Computed values

trigonal copper aluminum ditelluride (CuAlTe$_{2}$) in P3m1; LDA; atomic volume 26.8 Å³ per atom
orthorhombic Co2 Fe1 Mn1 Ni4 in Pmm2, biaxial ε$_{∥}$ = -0.5%, (010) plane; PET-OMat-S (machine-learned potential); elastic strain energy 0.366 meV atom⁻¹; average in-plane stress (tensile positive) -1.073 GPa
monoclinic Ba1 O8 V3 in P2$_{1}$/m; r²SCAN; largest single-site spin moment (m$_{max}$) 0.950 Bohr magnetons
orthorhombic Au2 Co1 In1 Sn2 in Immm; GGA-PBEsol; average DOS within approximately ±0.2 eV of the Fermi level 0.672 states/eV per atom; spin polarization ratio near the Fermi energy -41.85 %; largest single-site spin moment (m$_{max}$) 0.977 Bohr magnetons
monoclinic copper stannate (CuSnO$_{3}$) in C2/m; MACE-MPA-0 (machine-learned potential); formation enthalpy -1.26 eV atom⁻¹
GeSi5C5Sn in Cm; GGA-PBEsol; atomic volume 12.6 Å³ per atom
ZrAl3 in Pm-3m, on the lattice of RhAl3; MACE-MPA-0 (machine-learned potential) (remark: without LO-TO splitting); highest phonon wavenumber at q = 0 (without LO–TO splitting) 448 cm^-1
rhombohedral N2 Sn1 Ti1 in R$\bar{3}$m; PET-OMAD-S (machine-learned potential); Voigt–Reuss–Hill shear modulus 75.53 GPa; VRH Young's modulus 196.2 GPa; C11 316.1 GPa; C12 86.58 GPa; C13 86.64 GPa; C33 307.6 GPa
orthorhombic O5 Ru1 W1 in Amm2; CHGNet 0.3.0 (machine-learned potential); softest optical mode frequency at q = 0 (negative if unstable) 69.83 cm^-1
alpha-iron; GGA-PBE; density 8.167 g cm⁻³; average nearest-neighbor distance 2.452 Å; length of lattice vector a 2.832 Å; avg. NN distance at the Fe site (8 neighbors) 2.452 Å [experiment: density = 7.8 g/cm³ (99.98% pure), a = 2.866 Å (bcc, powder XRD)]
trigonal Al2 N3 Y1 in P$\bar{3}$m1; PET-MAD-S 1.6 (machine-learned potential); C44 138.1 GPa; Hill-averaged Poisson ratio 0.232; aggregate compressional wave velocity V$_{P}$ 8.850 km/s; transverse elastic wave velocity in the polycrystal 5.230 km/s; elastic Debye temperature θ$_{D}$ 792.5 K
hexagonal Ge1 Sn1 in P6$_{3}$mc; GFN1-xTB (tight binding); bulk modulus 65 GPa
Mo3WS8 in Imm2, +1.5% uniaxial strain along [100], other dimensions held; LDA; calculated energy band gap 0.67 eV
hexagonal lithium arsenide (Li$_{3}$As) in P6$_{3}$/mmc, lattice fixed to that of Li$_{3}$Sb; HSE06@PBE; calculated energy band gap 1.45 eV
zinc-blende SiGe in F-43m; GGA-PBE; atomic volume 22.1 Å³ per atom
MgCdSn2P4 in I-4, +1% biaxial strain in the (001) plane; HSE06@PBE; calculated smallest direct gap 1.547 eV